First-principles data

compound, symmetry, system, theory, remark, result, expt.
germanium(II) sulfide (GeS), Imma, at 6 GPa, HSE06+D3(BJ), -, "calculated direct gap E_g,dir 1.013 eV", "GeS (Pnma) at ambient pressure: smallest direct gap = 1.6 eV (single crystal, room-temperature absorption)"
Pt10GaPb, Pmmm, -, r²SCAN+rVV10, -, formation energy per atom -0.2 eV per atom, -
magnesium metasilicate ilmenite, -, -, r2SCAN, -, median optical excitation energy 14.33 eV, -
Cu6PNbS8, P-4m2, -, PBEsol, -, formation energy per atom -0.4 eV per atom, -
Al2Si4Se11, P-1, -, SevenNet-l3i5+D3(BJ) (machine-learned potential), -, bulk modulus B 19 GPa, -
paramontroseite vanadium(IV) oxide, Pnma, +2% strain applied along the [001] axis, PBEsol+SOC, -, net spin moment 0.3 μB/atom, -
Ca2PtNi3, R-3m, -, r2SCAN, -, bulk modulus B 115 GPa, -
antifluorite dimagnesium germanide, -, +1% strain applied along the [001] axis, HSE06+BSE, -, median optical excitation energy 2.798 eV, -
Mn3Pt2Fe3, R-3m, at 1.5 GPa, PBEsol, not the ground state, volume change -0.756 %, -
stannous selenide (SnSe), R-3m, -, r²SCAN+rVV10, -, Voigt–Reuss–Hill shear modulus 17.14 GPa; Hill Young's modulus E_H 42.68 GPa; elastic stiffness coefficient c11 84.92 GPa; elastic stiffness coefficient c12 28.20 GPa; elastic stiffness coefficient c13 14.01 GPa, "SnSe (Pnma): Young's modulus = 26.4 GPa (ultrasonic pulse echo); SnSe (α, Pnma): shear modulus = 16 GPa"
Ta2Pt2Se5Te3, P3m1, -, rVV10, without LO-TO splitting, highest phonon wavenumber at q = 0 (without LO–TO splitting) 220 cm⁻¹, -
Cr3FeCo4, P2/m, -, r2SCAN, -, N(E) within ~0.4 eV of E_F 0.973 states/eV per atom; relative energy vs. Fmm2 ordering 5.374 meV/atom, -
MgNi2O3, C2/m, -, PBEsol, doubtful: the cell isn't fully relaxed, volume per atom 9 Å^3/atom, -
Cs4IrS4, C2/m, +3% strain applied along the [100] axis, optB88-vdW, not the ground state, net spin moment 0.3 μB/atom, -
GdBi2O4Cl, P4/mmm, (001) in-plane biaxial strain of -3%, PBE0, -, lowest optical-branch frequency at the BZ center (negative for an imaginary mode) 61.88 cm⁻¹, -
LiNaPb2Cl6, R3, "R3 ordering, 100% unlike pairs", HSE06, -, volume per atom 27 Å^3/atom, -
Pd7GeSi6, P4/mmm, at the lattice parameters of Co7GeSi6, PBEsol, -, N(E) within ~0.4 eV of E_F 0.233 states/eV per atom, -
Gd2WO6, I-42m, -, CHGNet 0.3.0 (machine-learned potential), -, Voigt–Reuss–Hill shear modulus 15.90 GPa; Hill Young's modulus E_H 45.48 GPa; elastic stiffness coefficient c11 134.3 GPa; elastic stiffness coefficient c12 100.7 GPa; elastic stiffness coefficient c13 86.97 GPa; elastic stiffness coefficient c33 165.5 GPa, -
ZnS, P63mc, +2.4% uniaxial strain along [11-20], HSE06, -, "calculated direct gap E_g,dir 3.304 eV", "unstrained ZnS (zincblende, F-43m): band gap = 3.54 eV (300 K, direct)"
Ge2S3Se, -, "2D sheet, at the lattice parameters of Sn2S3Se", r2SCAN, -, directional harmonic mean hole mass ⟨1/m_h*⟩⁻¹ 0.346 m₀, -
Na2WBr6, Fm-3m, -, PBEsol, without LO-TO splitting, highest phonon wavenumber at q = 0 (without LO–TO splitting) 227 cm⁻¹, -
orthorhombic CuGeO3, Pmma, +4.5% shear strain between [001] and [100], r²SCAN+D3(BJ), doubtful, net spin moment 0.2 μB/atom, -
FeRhNi4, Amm2, (001) in-plane biaxial strain of +2%, PBEsol+DMFT, -, max. long-lived d moment (PM state) 2.626 μB; max. instantaneous d moment 2.833 μB, -
CoCu2, P-3m1, -, PBEsol+SOC, -, N(E) within ~0.2 eV of E_F 0.781 states/eV per atom; largest on-site spin moment 1.490 μB; magnitude of the largest atomic orbital magnetic moment 0.065 μB, -
Mg4Se2I3Br, Cm, -, r²SCAN+D3(BJ), -, calculated band-gap energy 3.1 eV, -
zinc antimonate (ZnSb2O6), C2/m, at 15 GPa, HSE06, -, volume per atom 11 Å^3/atom, ZnSb2O6 (P42/mnm) at ambient pressure: volume = 11.19 Å³/atom (diffraction)
Ge2PbS3, P-3m1, -, PET-OMAD-S (machine-learned potential), without LO-TO splitting, highest phonon wavenumber at q = 0 (without LO–TO splitting) 243 cm⁻¹, -
ZrMnPd6, P4/mmm, -, LDA, -, bulk modulus B 206 GPa, -
NiCo3Al4, P4/mmm, -, r²SCAN+rVV10, -, formation energy per atom -0.6 eV per atom, -
PtSiGe, Imma, -, r2SCAN, -, formation energy per atom -0.3 eV per atom, -
Ba2Cu4Sn3Bi, P-4m2, at the lattice parameters of Ba2Pd4Sn3Bi, HSE06, -, calculated band-gap energy 0.0 eV, -
Na2YSbTe4, P2/m, -, PBEsol, without LO-TO splitting, highest phonon wavenumber at q = 0 (without LO–TO splitting) 180 cm⁻¹, -